DFT results

When AgAlSnS4 in #82 is calculated with r2SCAN, the V/N is 24.2 Å³ per atom.
We ran HSE06 on ZnMn2S4 in #141 and found that its V/N is 18.6 Å³ per atom.
We ran r2SCAN+rVV10 on KCd(NO2)3 in R3 and found that its V/N is 13.3 Å³ per atom. Experimentally, it has a volume of 13.80 Å³/atom (diffraction).
When Bi3SiS6 in #2 is calculated with r2SCAN+rVV10, the V/N is 25.1 Å³ per atom.